Calculated properties

Formula & Space group & System & experiment & Theory & Volume per atom [Å^3/atom] \\
\hline
BCT-ZnO & - & (001) in-plane biaxial strain of +2% & unstrained ZnO (P63mc): volume = 11.90 Å³/atom (298 K, diffraction) & PET-MAD-S 1.6 (machine-learned potential) & 12.5 \\
simple cubic Sb & - & under 6 GPa & Sb (Pm-3m) at ambient pressure: volume = 31.55 Å³/atom (diffraction) & r²SCAN & 27.1 \\
ordered In0.5Sc0.5N & #156 & - & - & BLYP & 16.0 \\
Cd2STe & P3m1 & +4.5% biaxial strain in the (0001) plane & - & GGA-PBEsol & 30.5 \\
ordered MgSn0.5Si0.5O3 & #146 & (10-10) in-plane biaxial strain of +2.25% & - & MACE-MPA-0+D3(BJ) (machine-learned potential) & 10.4 \\
alpha-BiFeO3 & - & (0001) in-plane biaxial strain of +0.75% & unstrained BiFeO3 (R3c): volume = 12.48 Å³/atom (diffraction) & GGA-PBEsol & 12.2 \\
Si3As4 & #159 & (0001) in-plane biaxial strain of -3.6% & - & GGA-PBEsol & 21.5 \\
Mn3Sn & I4/mmm & - & Mn3Sn (P63/mmc): volume = 15.77 Å³/atom (diffraction) & GGA-PBEsol & 13.6 \\